CoRu$_{4}$Ta$_{2}$W (C2/m) by PET-OMat-S (machine-learned potential) => volume 14.8 Å³ per atom
CuRh$_{8}$ (I4/mmm), at a pressure of 12 GPa by PET-MAD-S 1.6 (machine-learned potential) => volume 12.9 Å³ per atom
TiCl2 (Fmm2) by vdW-DF2 => volume 21.5 Å³ per atom
purple plague (Al$_{2}$Au) (Fm$\bar{3}$m), -2% strain applied along the [110] axis by EAM (force field) => volume 20.0 Å³ per atom [observed: unstrained Al2Au (Fm-3m): volume = 18.00 Å³/atom (diffraction)]
BaSbAs2 (C2/m) by DFT (r2SCAN) => volume 30.3 Å³ per atom
rhombohedral GaIn3AlN5 (R3m) by GFN1-xTB (tight binding) => volume 15.4 Å³ per atom
AgKO$_{2}$ (Pmmm), -1% equibiaxial strain in (001) by hybrid DFT (HSE06) => volume 15.8 Å³ per atom
C$_{3}$Ta$_{2}$Zr$_{2}$ (C2/m) by HSE03 => volume 13.4 Å³ per atom